{"compound": "CO2", "space_group": "P42/mnm", "system": "at 6 GPa", "method": "HSE06+D3", "volumetric strain [%]": -26.40}
{"compound": "BaCaBiTaO6", "space_group": "R3, rhombohedral", "method": "r2SCAN", "remark": "doubtful: two programs disagree under PBEsol", "hole effective mass mh* harmonically averaged over directions [m0]": 1.053}
{"compound": "BaCaSnSb2", "space_group": "Cmc21", "method": "PBEsol", "minimum optical phonon frequency ω_min at the Γ point (imaginary modes negative) [cm-1]": 34.78}
{"compound": "PtSb2 (platinum diantimonide)", "space_group": "Fm-3m, cubic", "method": "HSE06", "minimum optical phonon frequency ω_min at the Γ point (imaginary modes negative) [cm-1]": 109.5}
{"compound": "MgCuP", "space_group": "P4/nmm, tetragonal", "method": "PBEsol", "remark": "without LO-TO splitting", "ω_max(Γ) [cm-1]": 345}
{"compound": "HfTaSi2C4", "space_group": "P3m1, trigonal", "method": "HSE06", "c33 [GPa]": 389.9, "c44 [GPa]": 29.83, "ν_VRH": 0.350, "longitudinal sound speed in the polycrystalline material [km/s]": 6.119, "polycrystalline shear wave velocity [km/s]": 2.941, "Debye temperature from elastic wave velocities [K]": 422.7}
{"compound": "Ru3As2", "space_group": "P-3m1", "method": "optB86b-vdW", "cell volume per atom [A^3/atom]": 15.4}
{"compound": "wolframite-type magnesium molybdate", "system": "biaxial ε∥ = -2.4%, (001) plane", "method": "TASK", "calculated energy gap [eV]": 3.27, "expt.": "MgMoO4 (C2/m): optical gap = 4.97 eV (the energy at which the edge's Urbach tails converge, from 100 to 500 K, by optical absorption, on a single crystal)"}
{"compound": "TaZrCN", "space_group": "Pmm2, orthorhombic", "method": "HSE06", "minimum optical phonon frequency ω_min at the Γ point (imaginary modes negative) [cm-1]": 150.1}
{"compound": "Sc8Zr2ZnHg", "space_group": "I4/mmm", "system": "+1% uniaxial strain along [110]", "method": "PET-OMAD-S (machine-learned potential)", "cell volume per atom [A^3/atom]": 22.2}
{"compound": "CsLaLuF7", "space_group": "Amm2, orthorhombic", "method": "SOGGA", "remark": "doubtful", "hole effective mass mh* harmonically averaged over directions [m0]": 6.789}
{"compound": "MgIn2SiO6", "space_group": "R3, rhombohedral", "method": "r2SCAN", "cell volume per atom [A^3/atom]": 10.4}
{"compound": "BaAs", "space_group": "P-62m", "method": "AK13", "hole effective mass mh* harmonically averaged over directions [m0]": 1.114}
{"compound": "ZnCuAl", "space_group": "Ama2, orthorhombic", "method": "GAM", "calculated energy gap [eV]": 0.00}
{"compound": "MgZrIrGa", "space_group": "F-43m, cubic", "method": "LDA", "formation energy [eV atom⁻¹]": -0.60}
{"compound": "Ga2TeSe", "space_group": "R3m", "method": "LDA", "minimum optical phonon frequency ω_min at the Γ point (imaginary modes negative) [cm-1]": 50.74}
{"compound": "zincblende magnesium selenide", "system": "at 1 GPa", "method": "r2SCANh", "calculated minimum direct band gap [eV]": 3.973, "expt.": "MgSe (zinc blende, F-43m) at ambient pressure: band gap = 4.05 eV (300 K)"}
{"compound": "ordered AlP0.4As0.6", "space_group": "I-4m2, tetragonal", "system": "biaxial ε∥ = +2%, (110) plane", "method": "PBEsol", "ε(0)": 11.3}
{"compound": "ordered ZnS0.25Te0.75", "space_group": "Pmm2, orthorhombic", "method": "Stillinger-Weber (force field)", "cell volume per atom [A^3/atom]": 26.1}
{"compound": "CaLa2Se3", "space_group": "P-3m1, trigonal", "method": "PET-OMat-S (machine-learned potential)", "G_Hill [GPa]": 28.71, "E_Hill [GPa]": 73.84, "c11 [GPa]": 91.13, "c12 [GPa]": 32.91, "c13 [GPa]": 46.52, "c33 [GPa]": 84.28}
{"compound": "V3SnC2", "space_group": "P6_3/mmc, hexagonal", "method": "PBEsol", "c33 [GPa]": 334.8, "c44 [GPa]": 83.86, "ν_VRH": 0.291, "longitudinal sound speed in the polycrystalline material [km/s]": 6.798, "polycrystalline shear wave velocity [km/s]": 3.688, "Debye temperature from elastic wave velocities [K]": 541.5}
{"compound": "CaMn2P2", "space_group": "P2_1/m, monoclinic", "method": "PBEsol", "remark": "doubtful", "formation energy [eV atom⁻¹]": -0.73}
{"compound": "ScTiP2", "space_group": "R-3m, rhombohedral", "system": "at 5 GPa", "method": "r2SCAN+D3(BJ)", "cell volume per atom [A^3/atom]": 16.0}
{"compound": "Ti2N2O", "space_group": "I4/mmm", "system": "on the lattice of Zr2N2O", "method": "HSE06", "calculated energy gap [eV]": 1.86}